Computed values

[r²SCAN+D3(BJ)] GeS₆SnZn₂ in R3, No. 146: computed VBM–CBM gap = 1.40 eV
[DFT-HSE06] CuHgO₂(010) in C2/m, No. 12, 4.5 Å thin film: ionization potential (IP) = 5.87 eV
[PET-OMAD-S (machine-learned potential)] Cu₂GeS₂Te₂Zn in Fmm2, No. 42, neutral V_Ge center, pure-element reservoirs, 32-atom supercell: formation energy = 1.35 eV
[DFT-PBEsol] PuRu3C in Pm-3m, Hf substituting for Pu, 25% Hf (remark: doubtful): density of states within about 0.4 eV of the Fermi energy = 1.383 states/eV per atom, cell spin magnetic moment = 11.71 μ_B, maximum local spin moment = 4.240 μ_B
[r²SCAN+rVV10] BiTeY₂ in R3̄m, No. 166, Se_Te center, 1 in every 7 substituted: energy of substitution = -0.70 eV
[r²SCAN+D3(BJ)-ATM] InAl4AsSb4 in R3m: E_f = -0.26 eV atom⁻¹
[PET-OMat-S (machine-learned potential)] Ta₂Ti₂Zn in Fmmm, No. 69 (remark: without LO-TO splitting): highest Γ-point phonon frequency = 228 1/cm
[DFT-PBEsol] Mn₂Rh₃Sb(101̄0) in P3̄m1, No. 164, 7.5 Å thin film: work function = 4.25 eV
[r²SCAN+SOC] PdTa₃ in Pm3̄n, No. 223, neutral Pd_Ta center, supercell size: 32 atoms: density of states within about 0.4 eV of the Fermi energy = 0.857 states/eV per atom
[PET-OMat-S (machine-learned potential)] AlNiTi₂ in I4/mmm, No. 139: minimum optical phonon frequency ω_min at the Γ point (imaginary modes negative) = 117.2 1/cm
[vdW-DF-cx] BaIr₂Sn₂ in Cmme, No. 67, Ge_Sn center (4-fold site), 1 in every 12 substituted: density of states within about 0.4 eV of the Fermi energy = 0.598 states/eV per atom
[DFT-PBEsol] Ag₇Au₃Zn in P3, No. 143, neutral V_Ag center (next to 7 Ag, 2 Au and 2 Zn), supercell size: 33 atoms: density of states within about 0.4 eV of the Fermi energy = 0.259 states/eV per atom
[DFT-HSE06] AlTi₂W in P4/mmm, No. 123, neutral W_Ti center, pure-element reservoirs, 32-atom supercell (remark: doubtful: it includes the strain energy of another functional's geometry): formation energy = 0.56 eV
[r²SCAN+D3(BJ)] SSe₃Sn₂ in Cm, No. 8: volume per atom = 25.5 Å³/atom
[DFT-HSE06] chalcopyrite-type ZGP, Sn_Ge center, 1 in every 16 substituted (remark: doubtful: it includes the strain energy of another functional's geometry): energy of substitution = 0.21 eV
[DFT-PBEsol] hexagonal delafossite CuO₂Y: cell length a = 3.515 Å, cell parameter along the c axis = 11.25 Å [lab value: a = 3.522, c = 11.42 Å (powder)]
[optPBE-vdW] GeSn(001) in Pmma, No. 51, hydrogen-terminated film, 12.3 Å thick (remark: doubtful: it includes the strain energy of another functional's geometry): surface energy γ relative to the bulk crystal and gas-phase H₂ = 0.976 J m-2
[DFT-r2SCAN] Ca4InSb in P4/mmm: density of states within about 0.2 eV of the Fermi energy = 0.261 states/eV per atom
[DFT-HSE06] Ca₇GeN₂Sn₂ in Cmmm, No. 65, neutral Sn_Ca center (site 1 of 4), pure-element reservoirs, 24-atom supercell (remark: doubtful: it includes the strain energy of another functional's geometry): formation energy = 1.77 eV
[DD-RSH-CAM] Al₃Ga₄InN₈ in Pm, No. 6, neutral V_Ga center (site 4 of 4), supercell size: 64 atoms: computed largest gap near E_F = 2.425 eV, computed E_LUMO − E_HOMO = 2.425 eV, cell spin magnetic moment = 3 μ_B, maximum local spin moment = 0.619 μ_B
[PET-MAD-S 1.6 (machine-learned potential)] AuIn₄Sb in R3̄m, No. 166: Hill shear modulus = 9.56 GPa, E_Hill = 26.94 GPa, C11 = 61.90 GPa, C12 = 37.86 GPa, C13 = 41.82 GPa, C33 = 81.70 GPa
[MACE-MPA-0 (machine-learned potential)] BiCu₄Sn₃ in Pmm2, No. 25: Hill shear modulus = 21.78 GPa, E_Hill = 58.87 GPa, Poisson's ratio (Voigt–Reuss–Hill average) = 0.351, longitudinal wave velocity of the polycrystalline aggregate = 3.345 km/s, polycrystalline transverse sound velocity = 1.601 km/s, θ_D from elastic constants = 197.4 K
[OFR2] BaGaPZn₂ in I4mm, No. 107, neutral Ga_Zn center, pure-element reservoirs, 25-atom supercell (remark: doubtful: it includes the strain energy of another functional's geometry): formation energy = 0.14 eV
[SCAN+rVV10] GeN₂Sr in P2₁/c, No. 14 (remark: doubtful: it includes the strain energy of another functional's geometry): E_f = -0.78 eV atom⁻¹